ZnMg₇O₈ (space group Cmmm) by r2SCAN => volume per atom 9 Å³ per atom
Zn₃Cu₂O₅ (space group R3m) by SevenNet-l3i5 (machine-learned potential) => volume per atom 12 Å³ per atom
Pb₂CoTeO₆ (space group Fm3̄m) by PBE (remark: not the ground state) => lattice constant a 8.078 angstrom, mass per unit volume 8.782 g cm⁻³, mean nearest-neighbor separation 2.150 angstrom, minimum distance from Pb to its nearest neighbors 2.857 angstrom, maximum distance from Pb to its first-shell neighbors 2.857 angstrom; vs measured: a = 8.005 Å (diffraction), density = 8.994 g/cm³ (cubic, single crystal, X-ray density from cell)
TiHfCuAs₃ (space group Pmm2) by PET-OMat-S (machine-learned potential) => E_form -0.6 eV per atom
MoTiHf₂Si₂ (space group P2₁/m), (010)-plane biaxial strain: +2.4%, cell clamped out of plane by PBE => mean nearest-neighbor separation 2.651 angstrom, minimum distance from Hf to its nearest neighbors 2.766 angstrom, maximum distance from Hf to its first-shell neighbors 3.159 angstrom
TaBaS₃ (space group P6₃/mmc) by PET-OMAD-S (machine-learned potential) => GH 15.50 GPa, isotropic Young's modulus in the Voigt–Reuss–Hill (VRH) scheme 42.28 GPa, elastic tensor component C11 83.87 GPa, elastic tensor component C12 32.30 GPa, elastic tensor component C13 26.65 GPa, elastic tensor component C33 135.1 GPa
C₃Si₅ (space group Cm) by PBEsol => average nearest-neighbor distance at the 4-coordinate C site 1.887 angstrom
MoNbN₂ (space group P6₃/mmc), +3% (0001) biaxial strain by PBE => volume per atom 11 Å³ per atom
WHfO₅ (space group I4mm) by PBE => lowest Γ-point phonon frequency excluding acoustic modes (imaginary reported as negative) -164.9 cm^-1
MgSnO2 (space group P4mm) by rev-vdW-DF2 => mass per unit volume 4.048 g cm⁻³, mean nearest-neighbor separation 2.056 angstrom, lattice constant a 3.868 angstrom, lattice parameter c 4.798 angstrom, average nearest-neighbor distance at the 4-coordinate Mg site 2.000 angstrom
VTi₃C₂N₂ (space group R3m), -3% (0001) biaxial strain by PBEsol => lattice constant a 2.892 angstrom, lattice parameter c 29.71 angstrom, mass per unit volume 5.709 g cm⁻³, mean nearest-neighbor separation 2.067 angstrom, minimum distance from Ti to its nearest neighbors 2.064 angstrom, maximum distance from Ti to its first-shell neighbors 2.108 angstrom
Ge₃Si₃N₈ (space group R3) by PBE+D3 (remark: doubtful: it includes the strain energy of another functional's geometry) => E_form -0.5 eV per atom
Ga₃AlO₆ (space group R3) by r2SCAN => volume per atom 9 Å³ per atom
HfTaSi2O8 (space group C2/m), -1.5% biaxial strain in the (100) plane by r²SCAN+D3(BJ) => elastic strain energy 6.734 meV atom⁻¹, average of the two in-plane principal stresses (tension taken as positive) -5.936 GPa
TiZrHfN₃ (space group P3m1), (0001)-plane biaxial strain: +1%, cell clamped out of plane by PBEsol => mean nearest-neighbor separation 2.205 angstrom, minimum distance from Hf to its nearest neighbors 2.224 angstrom, maximum distance from Hf to its first-shell neighbors 2.234 angstrom
LaPb3 (space group Pm-3m) by PBEsol => mass per unit volume 10.86 g cm⁻³, mean nearest-neighbor separation 3.451 angstrom, lattice constant a 4.881 angstrom, average nearest-neighbor distance at the 12-coordinate Pb site 3.451 angstrom; vs measured: a = 4.89 Å (L1_2)
BiCuSe₂ (space group R3m) by SCAN => density of states N(E) averaged over approximately EF ± 0.2 eV 0.299 states/eV per atom, average vF 3.128 10⁵ m/s
Zr₂LaKO₆ (space group I4̄2m) by PBEsol => lattice constant a 5.711 angstrom, lattice parameter c 8.391 angstrom, mass per unit volume 5.540 g cm⁻³, mean nearest-neighbor separation 2.193 angstrom, minimum distance from O to its nearest neighbors 2.091 angstrom, maximum distance from O to its first-shell neighbors 2.098 angstrom
δ-tungsten mononitride (space group P6̄m2), [112̄0], [0001] shear strain component = +1.8% by TPSS => density of states N(E) averaged over approximately EF ± 0.2 eV 0.500 states/eV per atom, average vF 7.182 10⁵ m/s
ZnHgSnTe₃ (space group Cm) by HSE06@PBE => calculated electronic band gap 1.1 eV
TaGe (space group Fm-3m) by optB86b-vdW => isotropic Poisson ratio (VRH) 0.326, polycrystalline longitudinal elastic wave velocity vl 4.543 km s⁻¹, shear sound speed (polycrystalline) 2.311 km s⁻¹, θD from the mean sound velocity 293.9 K
LaGe₃ (space group Pm3̄m) by LDA (remark: without LO-TO splitting) => highest phonon wavenumber at q = 0 (without LO–TO splitting) 190 cm^-1
ZrHfPb₂O₆ (space group Fm3̄m) by MACE-MPA-0 (machine-learned potential) => E_form -2.6 eV per atom
lead metavanadate (space group C2/m), +1% (001) biaxial strain by rev-vdW-DF2 => maximum distance from V to its first-shell neighbors 1.694 angstrom, ε⊥ (normal to the (001) plane) -0.258 %